Co5Cu [P-62m], +3.6% uniaxial strain along [1-100]
functional: MEAM (force field)
atomic volume: 11.5 A^3/atom

trigonal ordered Zn0.5Hg0.5Se0.5Te0.5 [No. 156]
functional: DFT (PBEsol)
atomic volume: 28.4 A^3/atom

monoclinic Ti4NbN5 [No. 12], +1.5% biaxial strain in the (100) plane
functional: GFN1-xTB (tight binding)
atomic volume: 8.7 A^3/atom

monoclinic ordered In0.5Sc0.25Al0.25N [No. 8]
functional: r2SCAN+rVV10
atomic volume: 13.8 A^3/atom

β-W
functional: r2SCAN meta-GGA
atomic volume: 16.2 A^3/atom
experiment: volume = 16.42 Å³/atom (diffraction)

cubic SrTiO3, +0.5% biaxial strain in the (001) plane
functional: PET-OMAD-S (machine-learned potential)
atomic volume: 11.9 A^3/atom
experiment: unstrained SrTiO3 (Pm-3m): volume = 11.85 Å³/atom (diffraction)

hexagonal HfCo6Ge6 [No. 191]
functional: DFT (PBE)
atomic volume: 13.3 A^3/atom

trigonal Zn3SSeTe [No. 156], +1.5% biaxial strain in the (0001) plane
functional: Stillinger-Weber (force field)
atomic volume: 24.3 A^3/atom